Simulation summary

cubic CdTe(110) surface [F-43m], 13.8 Å film; revTPSS (remark: doubtful: it includes the strain energy of another functional's geometry); surface energy per unit area 0.20 J m⁻²
B19 TiPt(100) surface, 6.9 Å film; PBE; density of states within about 0.2 eV of the Fermi energy 1.254 states/eV per atom
ordered In0.5Al0.5O [P63/mmc], cadmium incorporated on the indium sublattice, 1 in 8; PBE; calculated energy separation between the highest filled and lowest empty states 0.000 eV
Ge1 Li2 O3(100) surface [Cmc21], 14.5 Å film; PBE+D3(BJ) (remark: doubtful: it includes the strain energy of another functional's geometry); surface energy per unit area 0.95 J m⁻²
zinc-blende GaBi [F-43m], (110) surface, 11.2 Å film; vdW-DF-cx; E_vac − E_F 3.97 eV
Sb2 Te3 [R-3m], nanosheet, 1 layer; vdW-DF-cx; EA 4.15 eV
Sb4SeTe5 [P2/m]; PBE+D3(BJ); average spacing between neighboring layers 9.907 Å
TiTa2NbC4 [Cmmm]; PBEsol; incompressibility 320 GPa
ordered InP0.5As0.5 [P-4m2], neutral indium vacancy, 32-atom cell; PBE+D3(BJ) (remark: doubtful); total spin moment per cell 0.013 μB; maximum atom-resolved spin moment 0.001 μB
intermetallic TaRe2(110) surface [I4/mmm], 11.1 Å film; PBE; E_vac − E_F 4.71 eV
fluorite-type PtAl2 [Fm-3m]; PBEsol; volume per atom 17.0 Å3/atom [lab value: volume 17.20 Å³/atom (diffraction)]
strontium silicide SrSi2 [R-3m], (11-20) surface plane, 3.9 Å film; PBE; E_vac − E_F 2.59 eV
Ba1 Li1 O6 Re1 Sr1 [F-43m], tungsten incorporated on the rhenium sublattice, 1 in 4; r2SCAN+rVV10; calculated width of the largest electronic gap close to E_F 2.036 eV; calculated energy separation between the highest filled and lowest empty states 0.000 eV
ordered Sn0.5Ge0.5Te(010) surface [Cm], 4.3 Å film; PBEsol; EA 3.95 eV
half-Heusler ScAuSn(110) surface, 9.1 Å film; PBEsol; surface energy per unit area 1.45 J m⁻²
SrF2 [Pnma], S substituting for F (3-fold site), 1 in 16; PBE; total spin moment per cell 1 μB; maximum atom-resolved spin moment 0.431 μB
Ge2 Si9 Sn1 [Cm]; WC; reciprocal of the direction-averaged inverse hole effective mass 0.174 m0
ordered W0.5Mo0.5 [Cmmm]; LDA; density of states within about 0.2 eV of the Fermi energy 0.541 states/eV per atom
B2 NiAl; PBE (remark: doubtful: it includes the strain energy of another functional's geometry); E_form -0.65 eV/atom [lab value: formation enthalpy -118.4 kJ/mol, or -0.6136 eV/atom]
alpha-PbO [P4/nmm], nanosheet, 4 layers; RPBE; ionization energy 3.82 eV
GeSb2Se4, neutral Se vacancy (site 3 of 4) in a sheet, 28-atom cell; LDA (remark: doubtful); E_vac − E_F 4.83 eV
InAlP2 [P3m1], (11-20) surface, 14.0 Å film; PBEsol; mean NN distance 2.395 Å; film thickness measured between the outermost atomic centers 12.69 Å; minimum atomic pair distance r_min 2.316 Å
hexagonal GaTe [P63/mmc], sheet, 3 layers; rev-vdW-DF2; ionization energy 4.94 eV [lab value: GaTe (C2/m): ionisation energy 4.95 eV]
ordered In0.5Ga0.5P0.5As0.5(11-20) surface [R3m], 8.3 Å film; PBE; calculated band-gap energy 1.18 eV